First-principles data

monoclinic Ti4PAsBiSb (No. 10), (001) plane strained biaxially by +3%, remaining dimensions unchanged
functional: MACE-MPA-0 (machine-learned potential)
lowest zone-centre optic mode frequency (negative when imaginary): 58.80 cm-1

tetragonal MnFeSe2 (No. 115)
functional: LDA
lowest zone-centre optic mode frequency (negative when imaginary): 79.50 cm-1

rhombohedral TaSe2 (No. 166)
functional: r²SCAN+D3(BJ)
density of electronic states g(E) within roughly 0.4 eV on either side of the Fermi level: 0.466 states/eV per atom

wurtz-kesterite Cu2ZnSiS4, +1.2% equibiaxial strain in (100)
functional: r2SCAN
lowest zone-centre optic mode frequency (negative when imaginary): 70.15 cm-1
direction-averaged optical dielectric constant: 6.728
mean long-wavelength refractive index: 2.594

monoclinic InAl3N3Sb (No. 6)
functional: SevenNet-0 (machine-learned potential)
remark: doubtful: it relaxed to a cell whose proportions differ from the given one's by over 8%
formation energy per atom: -0.52 eV atom⁻¹

Se (C2/m), at 4 GPa
functional: r²SCAN+D3(BJ)
V/N: 23.7 Å3/atom
experiment: Se (P21/c) at ambient pressure: volume = 30.13 Å³/atom (diffraction)

AuGeAs2 (C2/m), +1% biaxial strain in the (100) plane
functional: MACE-MPA-0 (machine-learned potential)
energy relative to the unstrained structure: 1.713 meV per atom
average of the two in-plane principal stresses (tension taken as positive): 1.283 GPa

monoclinic KGaGeSe2S2 (No. 5)
functional: PBEsol
orientationally averaged effective hole mass (harmonic average): 1.587 m0
G_H: 11.25 GPa
Hill Young's modulus E_H: 28.44 GPa
highest Γ-point phonon frequency of the simulation cell: 374.0 cm-1
energy of mixing ΔE_mix (reference states: KGaGeS4 and KGaGeSe4, both in space group I-4): 2.572 meV per atom
VRH Poisson's ratio: 0.264

monoclinic Ti4NbWAl6 (No. 12)
functional: PBEsol
density of electronic states g(E) within roughly 0.4 eV on either side of the Fermi level: 0.687 states/eV per atom

cubic TiRu3C (No. 221)
functional: MACE-MPA-0 (machine-learned potential)
bulk modulus K: 286 GPa

trigonal MgZn5Se4Te2 (No. 157)
functional: r2SCAN
formation energy per atom: -0.84 eV atom⁻¹

tetragonal Pb4CdTeSe4 (No. 87)
functional: mBJ
orientationally averaged effective hole mass (harmonic average): 0.387 m0

orthorhombic BaCu2GeSe4 (No. 23), -0.75% equibiaxial strain in (001)
functional: HSE06
V/N: 26.1 Å3/atom

cubic Mg2Ge
functional: MS0
formation energy per atom: -0.27 eV atom⁻¹
experiment: formation enthalpy = -0.399 eV/atom (CaF2 type (C1), 298 K)

monoclinic MgZnCd2Te4 (No. 6)
functional: r²SCAN+D4
CBM effective mass: 0.13 m0

rhombohedral LiSrP (No. 166)
functional: PBEsol
θ_D^el: 272.4 K